Computed values

According to bond-order (force field), wurtzite cadmium selenide (uniaxial strain ∥ [0001]: -1.5%) has an average volume per atom of 27.5 Å³ per atom. Measurements on unstrained CdSe (P63mc) find a volume of 28.05 Å³/atom (diffraction).
At the GGA-PBE level, ZrAlC2 (space group P4/mmm) shows an average volume per atom of 11.7 Å³ per atom.
At the LAK level, A15 Ta3Si (space group Pm-3n) shows an average volume per atom of 17.2 Å³ per atom.
According to SevenNet-l3i5 (machine-learned potential), hcp Zn (space group P63/mmc) (+2.25% biaxial strain in the (11-20) plane) has an average volume per atom of 15.9 Å³ per atom. As measured, unstrained Zn (P63/mmc) has a volume of 15.21 Å³/atom (diffraction).
According to PET-OMat-S (machine-learned potential), B2 ErZn (space group Pm-3m) (remark: not the ground state) has an average volume per atom of 22.1 Å³ per atom.
According to LDA, L10 AuCu (space group P4/mmm) (+1% biaxial strain in the (001) plane) has an average volume per atom of 13.8 Å³ per atom. When unstrained AuCu (P4/mmm) is measured, the volume is 14.39 Å³/atom (diffraction).
At the r²SCAN level, Ge$_{3}$Si (space group P-6m2) shows an average volume per atom of 22.0 Å³ per atom.
At the GGA-PBE level, In$_{3}$Ga$_{2}$AlP$_{6}$ (space group P3m1) shows an average volume per atom of 24.0 Å³ per atom.